First-principles data

Task: estimate the DFT (r2SCAN) result for the hexagonal MnNiGe(11-24) surface (remark: perhaps lowered by a distortion).
Answer: surface energy σ 1.28 J/m²

Task: estimate the DFT (r2SCAN) result for the orthorhombic C1 Co2(120) surface (Pnnm, #58).
Answer: surface energy σ 2.26 J/m²

Task: estimate the DFT (r2SCAN) result for monoclinic PdSe2.
Answer: net spin moment 0.00 μB per atom

Q: What does DFT-PBEsol give for Ti2Cu3 (P4/nmm)?
A: The V/N is 13.3 A^3/atom.
In experiments on it, the volume is 13.67 Å³/atom (diffraction).